First-principles data

[r2SCAN+U] TiGdNaO4 (Pnma): mass density = 4.74 g/cm^3, formation energy ΔEcp relative to the most competing phases = 28 meV per atom
[r2SCAN+rVV10] CrMgCs2Cl6 (C2/m): magnetization M = 0.00 μ_B/atom
[PBE] Al3Rh (Pm-3n): magnetization M = 0.00 μ_B/atom
[r2SCAN+rVV10] La2CsI5 (P4/mbm): mass density = 5.26 g/cm^3, formation energy ΔEcp relative to the most competing phases = 44 meV per atom, atomization energy per atom = 3.71 eV/atom
[r2SCAN] spinel Al2ZnS4: modulus of rigidity = 51 GPa, Young's modulus of elasticity = 129 GPa
[PBE] beta-KSbP2Se6 (P21): atomic volume = 30.0 Å³ per atom [observed: volume = 27.52 Å³/atom (diffraction)]
[r2SCAN+U] Rb10Li4Fe5O20 (Cmc21) (remark: the magnetic order is undecided): magnetization M = 0.36 μ_B/atom
[r2SCANh] delafossite FeCuO2: computed smallest direct band-gap energy Eg,dir = 1.70 eV, mass density = 5.56 g/cm^3 [observed: density = 5.52 g/cm³ (delafossite, synthetic)]
[r2SCAN] NaIrSn4 (I4/mcm): atomic volume = 24.6 Å³ per atom
[r2SCAN+U] MnBa3O4 (Immm): computed Eg = 1.95 eV
[r2SCAN+rVV10] ReVO6 (Pc): modulus of rigidity = 51 GPa, Young's modulus of elasticity = 114 GPa
[PBE against the same mixture] Ru8B7P (Amm2), compare: mixture: PBE decomposition energy Ed (compound minus competing-phase mixture) = 29 meV per atom
[r2SCAN] Be2Ni2Th (I4/mmm): magnetization M = 0.00 μ_B/atom
[r2SCAN] AlMo2Ti (P42/mmc): magnetization M = 0.00 μ_B/atom
[evGW0] SnCa2O4 (Pbam): computed Eg = 5.13 eV [observed: band gap = 5.05 eV]
[r2SCAN+U] MnLaSrO4 (I4mm): mass density = 6.07 g/cm^3, formation energy ΔEcp relative to the most competing phases = -4 meV per atom, Fermi-level density of states = 0.15 per eV per atom